zirconium orthosilicate (ZrSiO4) (Cmmm)
functional: PBEsol
static dielectric constant: 27.9
measured: ZrSiO4 (tetragonal, I41/amd): static permittivity = 12

B2Te5 (I4/m)
functional: PBEsol
remark: doubtful
static dielectric constant: 24.9

zinc blende aluminium phosphide (F-43m), biaxially strained by +2% in the (001) plane, cell otherwise fixed
functional: PBEsol
static dielectric constant: 10.7
measured: unstrained AlP (F-43m): static permittivity = 9.8 (compilation)

antifluorite rubidium sulphide (Fm-3m)
functional: PBE
static dielectric constant: 6.6

dolomite CaMgC2O6, (0001)-plane biaxial strain: -3.6%
functional: PBEsol
static dielectric constant: 8.1
measured: unstrained CaMgC2O6 (dolomite, R-3): static permittivity = 8

rock salt barium sulphide (Fm-3m)
functional: PBEsol
static dielectric constant: 14.4
measured: static permittivity = 11.3

MgBe2P2 (P-3m1), -0.8% uniaxial strain along [11-20]
functional: LDA
static dielectric constant: 16.5

thorium orthogermanate (ThGeO4) (I41/a)
functional: r2SCAN+D3(BJ)
static dielectric constant: 18.5

LiCaP (P-62m), (0001)-plane biaxial strain: -1%
functional: PBEsol
remark: doubtful
static dielectric constant: 15.7

MgAlSe2I (P2/m)
functional: PBEsol
static dielectric constant: 15.8

Mg2SnGeO6 (R3)
functional: PBE
static dielectric constant: 13.0

ZrO2 (Pca21), +2% biaxial strain in the (100) plane, other dimensions held
functional: PBEsol
static dielectric constant: 30.3
measured: unstrained ZrO2 (phase not stated): static permittivity = 25 (approximate value)

vacancy-ordered double perovskite rubidium hexachlorostannate(IV), +3% uniaxial deformation along [110], cell otherwise fixed
functional: PBEsol
static dielectric constant: 9.0

RbKHgO2 (I4mm), uniaxially strained by -2.4% along [001]
functional: PBE
static dielectric constant: 7.9

2H-aluminium nitride, (0001)-plane biaxial strain: +1.5%
functional: PBE
static dielectric constant: 9.0
measured: unstrained AlN (wurtzite, P63mc): static permittivity = 9.14 (quoted from earlier experiment)

YAgTe2 (P-421m)
functional: PBEsol
remark: doubtful
static dielectric constant: 19.1